Benchmark for CoTa2O6 (P42/mnm)

Lattice constant a. Calculations give 4.786 Å with B3LYP, 4.749 Å with r²SCAN, 4.835 Å with revPBE, 4.799 Å with PBE+U, 4.714 Å with HSEsol, 4.842 Å with BLYP, 4.749 Å with r2SCAN+U, 4.753 Å with GGA-PBEsol, 4.803 Å with GGA-PBE, 4.748 Å with HSE, 4.747 Å with PBE0, 4.72 Å with r2SCAN0, 4.847 Å with RPBE and 4.706 Å with LDA. Experiment gives 4.737 Å (trirutile, 300 K, powder XRD Rietveld refinement).

Static dielectric constant. Calculations give 30.6 with r2SCAN+U, with HSE06's ε∞, 42.4 with RPBE, 35.2 with PBE+U, 30.7 with r2SCAN+D4, with HSE06's ε∞, 30.6 with r2SCAN+U and HSE06, 31.2 with r2SCAN+D3, with HSE06's ε∞, 28.3 with HSEsol, 40.5 with BLYP, 30.1 with r2SCAN+rVV10, with HSE06's ε∞, 31.1 with r2SCAN, with HSE06's ε∞, 38.1 with GGA-PBE and 41.1 with revPBE. In the lab it is 29 (ceramic, at microwave frequency).

Lattice constant c. Calculations give 8.881 Å with LDA, 9.162 Å with r2SCAN+U, 9.134 Å with r2SCAN0, 9.121 Å with GGA-PBE, 9.003 Å with GGA-PBEsol, 9.223 Å with B3LYP, 9.074 Å with HSEsol, 9.103 Å with r2SCAN+rVV10, 9.191 Å with RPBE, 9.147 Å with PBE0, 9.129 Å with r2SCANh, 9.144 Å with HSE, 9.136 Å with r²SCAN and 9.177 Å with r2SCAN+D3. In the lab it is 9.176 Å (trirutile, 300 K, powder XRD Rietveld refinement), 9.16 Å (trirutile) and 9.171 Å (trirutile).